revPBE predicts that Si3GeSn2 in Cm, no. 8 has a calculated band gap of 0.00 eV.
HSE06 predicts that a freestanding sheet of ScSbTe3 (2L, parallel, top-layer Te over bottom-layer Sb) (remark: doubtful: the step to a band edge, which was taken from another method's bands, may not hold here) has a calculated band gap of 0.32 eV.
r2SCAN predicts that cubic strontium titanate in Pm-3m, no. 221 has a calculated band gap of 2.26 eV. When it is measured, the band gap is 3.3 eV (cubic perovskite, indirect, approximate).
LDA gives WMoSe2S2 in P-6m2, no. 187 (2/2 superlattice) a calculated band gap of 0.77 eV. In the lab, WMoSe2S2 (alloy, P63/mmc) shows an optical gap of 1.74 eV (nanostructure, UV-Vis absorbance).
HSE06@PBE predicts that a freestanding sheet of In2SeS has a calculated band gap of 2.50 eV.
HSE06@PBE predicts that a freestanding sheet of gallium(II) sulfide (180°-twisted bilayer with S in the hollow position) has a calculated band gap of 2.89 eV.
PBE gives a freestanding sheet of NbOS (bilayer, 180° twist, O on top of Nb) a calculated band gap of 0.00 eV.
GW (G0W0 from PBE) predicts that WMoSe4 in P-6m2 has a calculated band gap of 1.17 eV. In experiments on Mo0.5W0.5Se2 (monolayer, P63/mmc), the optical gap is 1.63 eV (monolayer, 12 K, photoluminescence).
HSE06 predicts that TiPtSi in F-43m, no. 216 has a calculated band gap of 1.73 eV.
PBEsol gives AuNiPdGe in P3m1, no. 156 a calculated band gap of 0.00 eV.
PBE+D3(BJ) predicts that WMoS2Te2 in P3m1 has a calculated band gap of 0.42 eV.
RPBE gives Li2CuGe in F-43m, no. 216 a calculated band gap of 0.00 eV.
PBE0@PBE predicts that MgZnO2 in P-4m2, no. 115 has a calculated band gap of 4.48 eV. As measured, MgZnO2 (alloy, P63mc) has a band gap of 4.5 eV (film).
PBE0@PBE gives AlGaN2 in P3m1, no. 156 (1/1 superlattice) a calculated band gap of 4.88 eV.
PBE+D3(BJ) gives calcium hydride in Fm-3m, no. 225 (remark: doubtful: so small a gap may close between the k-points) a calculated band gap of 0.09 eV.
r2SCAN+D3(BJ) predicts that a freestanding sheet of magnesium iodide has a calculated band gap of 4.29 eV.